Within HSE06, Li₂CoO₂ (P-3m1) is found to have an atomic volume of 8.5 Å³ per atom.
Within diffusion Monte Carlo on cohesion (with LDA's fixed nodes, against r2SCAN+rVV10), Te2Br (C2/m) is found to have a ΔE_coh (DMC − DFT) of -0.19 eV atom⁻¹.
K₂Li₂Ti₃Te₆ (R-3m) was studied in r2SCAN (remark: the magnetic order is undecided), where its highest magnetic moment on any atom equals 1.30 μB, its magnetisation μ0M equals 0.13 T, its absolute spin polarisation at the Fermi level equals 100 % and its energy advantage of parallel spin alignment over the best alternative arrangement equals 0.0 meV per magnetic atom.
Within r2SCAN, Mn₂Co₄GeP (I4₁/amd) is found to have a highest magnetic moment on any atom of 3.26 μB, a magnetisation μ0M of 1.44 T, an absolute spin polarisation at the Fermi level of 100 % and an energy advantage of parallel spin alignment over the best alternative arrangement of 205 meV per magnetic atom.
Within r2SCAN, PtTi₂O₆ (P-31m) is found to have a theoretical density of 6.95 g/cm3, a decomposition energy ΔEd (compound minus competing phases) of 100 meV per atom and an E_coh of 5.89 eV atom⁻¹.
Within r2SCAN+U, In₃MoO₆ (P1) is found to have a formation energy per atom of -1.84 eV atom⁻¹.
Sc₂InN₃ (C2/m) was studied in r2SCAN, where its net magnetization equals 0.00 Bohr magnetons per atom.
Mg₃NbFeCo(100) (F-43m) was studied in r2SCAN, where its specific surface energy equals 1.44 J/m2.
Within r2SCAN, NbMoC2 (R-3m) is found to have a theoretical density of 8.25 g/cm3, an E_coh of 7.13 eV atom⁻¹ and a N(EF) of 0.313 per eV per atom.
Within r2SCAN+rVV10, Cu2FeGaTe4 (P-4m2) is found to have a net magnetization of 0.00 Bohr magnetons per atom.
Within r2SCAN, Li2MnSiO4(O2) (P21/m) is found to have a bulk modulus K of 137 GPa.
Within derived from the RPA on the spins' coupling (on r2SCAN+U's orbitals), V₂SiO₄ (Pnma) is found to have an energy gain of the best antiparallel spin arrangement over parallel alignment in the random phase approximation of 64 meV per magnetic atom.
In₆B (Pmmn) was studied in r2SCAN, where its theoretical density equals 6.97 g/cm3, its E_coh equals 2.88 eV atom⁻¹ and its N(EF) equals 0.37 per eV per atom.
Within r2SCAN+rVV10, V₃As₂Se₃ (P6₃/mmc) is found to have an atomic volume of 19.0 Å³ per atom.
In the lab, AgGaS2 (I-42d) shows a volume of 21.15 Å³/atom (diffraction). AgGaS2 (I4/mcm) was studied in r2SCAN, where its atomic volume equals 19.3 Å³ per atom.
CuHgO₂ (C2/m) (start: HSE06) was studied in spin-polarised G0W0 from HSE06 (with r2SCAN+U's spin-orbit coupling added), where its QP band gap Eg (G0W0/HSE06, with SOC) equals 2.69 eV, its CBM spin splitting (G0W0+SOC, HSE06 starting point) equals 0.00 eV and its energy of the lowest unoccupied d state above the CBM (G0W0 on HSE06, with SOC) equals 0.75 eV.
Within r2SCAN, La₂Rh₃C₂ (P6₃/mmc) is found to have a formation energy per atom of -0.35 eV atom⁻¹.
Within a test of r2SCAN+U's magnetic order (no splitting calculated), Cr2SiO4 (Fddd) is found to have an average altermagnetic spin splitting (HSE06) of 0.000 eV.
BiAlO3 (Pbam) was studied in optB86b-vdW, where its formation energy per atom equals -2.27 eV atom⁻¹.
In experiments on Sr3(AsO4)2 (R-3m), the formation enthalpy is -800.7 kcal/mol (single crystal, 298 K). Within r2SCAN+rVV10, Sr3(AsO4)2 (R-3m) is found to have a formation energy per atom of -2.58 eV atom⁻¹.
Within r2SCAN, LiMgNi₂Ti₈N₁₂ (C2/m) is found to have a theoretical density of 4.77 g/cm3, a decomposition energy ΔEd (compound minus competing phases) of 70 meV per atom, an E_coh of 5.92 eV atom⁻¹ and a N(EF) of 0.18 per eV per atom.
NaBiTc₂O₆ (Pmn2₁) was studied in r2SCAN+rVV10, where its formation energy per atom equals -1.67 eV atom⁻¹.
Within r2SCAN, Sr₂AlIrS₅ (P2₁/c) is found to have a formation energy per atom of -1.54 eV atom⁻¹.
Within r2SCAN+U, Ni₃InIO₈ (R-3m) is found to have an atomic volume of 14.1 Å³ per atom.
Within r2SCAN+U, ZnCrO3 (P-1) is found to have a theoretical density of 5.51 g/cm3 and a decomposition energy ΔEd (compound minus competing phases) of 81 meV per atom.
Within r2SCAN+rVV10, BaTiS₃ (barium titanium sulfide) (Pna2₁) is found to have a theoretical density of 4.13 g/cm3, a decomposition energy ΔEd (compound minus competing phases) of 40 meV per atom and an E_coh of 5.21 eV atom⁻¹.
NdFeTe₃ (P4/nmm) was studied in r2SCAN+rVV10, where its formation energy per atom equals -0.85 eV atom⁻¹.
Sc₂V₅Fe₄Ni₂Sb₇ (I-4m2) was studied in PBEsol (remark: the magnetic order is undecided), where its highest magnetic moment on any atom equals 0.52 μB, its magnetisation μ0M equals 0.04 T, its absolute spin polarisation at the Fermi level equals 53 % and its energy advantage of parallel spin alignment over the best alternative arrangement equals 0.0 meV per magnetic atom.
γ-iron disilicide(311) was studied in r2SCAN (remark: perhaps lowered by a distortion), where its specific surface energy equals 1.60 J/m2.
Mn₂Rh₂S₅ (R3m) was studied in r2SCAN+rVV10, where its net magnetization equals 0.00 Bohr magnetons per atom.
Sn3NbTe5 (P1) was studied in r2SCAN+rVV10, where its formation energy per atom equals -0.34 eV atom⁻¹.
Within r2SCAN, YAu3O6 (P21/c) is found to have a formation energy per atom of -1.18 eV atom⁻¹.